DFT results

Formula  Symmetry  Theory  Atomic volume [Å³/atom]  experimental value
MgAs4  P21/c, monoclinic  r2SCAN  23.4  MgAs4 (P41212): volume 22.91 Å³/atom (diffraction)
HfVO4  P21/c, monoclinic  r²SCAN+U  10.9  -